First-principles data

MoN₂Zr (P6̄m2), +4.5% shear strain between [1-100] and [11-20] by PBEsol → theoretical band-gap energy 0.00 eV
orthorhombic O₃Sb₂ (Pccn), +4.5% biaxial strain in the (001) plane by HSE06@PBE → theoretical band-gap energy 3.23 eV [observed: O3Sb2 (Pccn): optical gap = 3.32 eV (taking the transition as direct, at an unstated temperature, by diffuse reflectance, on a powder)]
beta-quartz O₂Si, +1.5% uniaxial strain along [1-100] by r2SCAN → theoretical band-gap energy 6.12 eV [observed: unstrained O2Si (phase not stated): band gap = 9.0 eV (300 K)]
AsGa₁₀P₈Sb (Pm) by PBE+D3 → theoretical band-gap energy 0.40 eV
Al₃GaO₈Zn₂ (Cm) by HSE06@PBE → theoretical band-gap energy 4.06 eV
Zr3WRu2Si3 (Amm2), +0.5% biaxial strain in the (100) plane by PBEsol → theoretical band-gap energy 0.00 eV
Te (Pmma) by LDA → theoretical band-gap energy 0.00 eV [observed: Te (trigonal): band gap = 0.33 eV (300 K, direct)]
Al₂GaInN₄ (P4̄2m) by HSE06@PBE → theoretical band-gap energy 3.12 eV
NaCl-type SrTe by HSE06 → theoretical band-gap energy 2.40 eV [observed: smallest direct gap = 3.6 eV (optical spectroscopy)]
SeTeW (P6̄m2) by LDA → theoretical band-gap energy 0.66 eV
C₂CoNiO₆ (R3̄) by vdW-DF-cx (remark: doubtful: the gap is so narrow that the bands may be crossed or inverted) → theoretical band-gap energy 0.13 eV
NiSb₂ (Pnnm) by PBEsol → theoretical band-gap energy 0.00 eV
InGaAlAs3 (P3m1) by PBEsol+D3 (remark: doubtful: the gap is so narrow that the bands may be crossed or inverted) → theoretical band-gap energy 0.13 eV
S₃SeSn₂ (P3m1), at 2 GPa by GW (G₀W₀@LDA) → theoretical band-gap energy 0.77 eV
InGaSSe (P3m1), -3% biaxial strain in the (0001) plane by HSE06@PBE → theoretical band-gap energy 2.00 eV
CsF₂Tl (P4/mmm) by HSEsol → theoretical band-gap energy 4.04 eV